{"compound": "β-FeB", "space_group": "Pnma", "system": "(001) biaxial strain, ε = -1%", "method": "PBEsol", "net magnetization [μ_B/atom]": 0.57, "experiment": "unstrained FeB (beta-FeB type, Pnma): saturation moment per atom = 0.55 μB (4 K, magnetometry)"}
{"compound": "HfWC2", "space_group": "P4/mmm", "method": "PBE", "DOS within ~0.2 eV of E_F [states/eV per atom]": 0.360, "avg. Fermi velocity v_F [10⁵ m/s]": 7.610, "shear modulus (VRH average) [GPa]": 199.9, "Young's modulus E in the Hill approximation [GPa]": 490.9, "second-order elastic constant C11 [GPa]": 536.5, "second-order elastic constant C12 [GPa]": 241.3}
{"compound": "MgGeN2", "space_group": "R-3m", "system": "(0001) biaxial strain, ε = -2%", "method": "PBEsol", "lattice strain perpendicular to the (0001) planes [%]": 0.498}
{"compound": "NaLaTa2O6", "space_group": "P4/mmm", "system": "(110) biaxial strain, ε = +2%", "method": "PBE", "calculated E_g [eV]": 0.00}
{"compound": "ScAs", "space_group": "F-43m", "method": "B3LYP", "calculated E_g [eV]": 2.86, "experiment": "ScAs (Fm-3m): band gap = 0 eV (metallic, no gap)"}
{"compound": "hcp Ag", "system": "hcp (A3) input geometry", "method": "PW91", "DOS within ~0.2 eV of E_F [states/eV per atom]": 0.282, "avg. Fermi velocity v_F [10⁵ m/s]": 13.53, "structural energy difference ΔE relative to the fcc phase [meV atom⁻¹]": 4.47}
{"compound": "SrAuAs", "space_group": "P63/mmc", "system": "(10-10) biaxial strain, ε = -3%", "method": "PBE", "c-axis lattice parameter [angstrom]": 8.348, "mass density [g cm⁻³]": 8.161, "mean nearest-neighbor separation [angstrom]": 2.825, "shortest Sr nearest-neighbour distance [angstrom]": 3.295, "maximum first-shell bond length around strontium [angstrom]": 3.408, "lattice strain perpendicular to the (10-10) planes [%]": 1.905}
{"compound": "ordered CdS0.5Se0.5", "space_group": "Amm2", "method": "rVV10", "mass density [g cm⁻³]": 5.749, "mean nearest-neighbor separation [angstrom]": 2.718, "a [angstrom]": 3.942, "b-axis lattice constant [angstrom]": 3.876, "c-axis lattice parameter [angstrom]": 12.70, "average Cd-site bond length (5 nearest neighbors) [angstrom]": 2.780}
{"compound": "Al2BiAs", "space_group": "P-4m2", "method": "PBE", "remark": "doubtful: the gap is so narrow that the bands may be crossed or inverted", "calculated E_g [eV]": 0.02}
{"compound": "K2AgF4", "space_group": "Cmmm", "method": "r2SCAN+D3(BJ)", "remark": "doubtful: it relaxed to a cell whose proportions differ from the given one's by over 8%", "volume [Å³/atom]": 17.9, "experiment": "K2AgF4 (Cmce): volume = 17.95 Å³/atom (200 K, diffraction)"}
{"compound": "NaTlCrO3", "space_group": "Pna21", "method": "PBE+U", "net magnetization [μ_B/atom]": 0.33}
{"compound": "Al3Nb3N8", "space_group": "P-6", "system": "at 15 GPa", "method": "GLLB-SC", "calculated minimum vertical band gap [eV]": 2.546}
{"compound": "WTaO4", "space_group": "P-421m", "method": "PBE", "ΔH_f [eV per atom]": -2.21}
{"compound": "PdFe", "space_group": "Pm-3m", "system": "using the CoFe cell parameters", "method": "SevenNet-l3i5 (machine-learned potential)", "second-order elastic constant C11 [GPa]": 709.3, "second-order elastic constant C12 [GPa]": 817.6, "second-order elastic constant C44 [GPa]": 228.1}
{"compound": "L10 NiFe", "space_group": "P4/mmm", "system": "-1.2% biaxial strain in the (001) plane", "method": "PBEsol", "lattice strain perpendicular to the (001) planes [%]": 1.181}
{"compound": "ordered Ga0.8Al0.2As", "space_group": "Imm2", "system": "-2.25% uniaxial strain parallel to [100]", "method": "SevenNet-0 (machine-learned potential)", "volume [Å³/atom]": 23.5}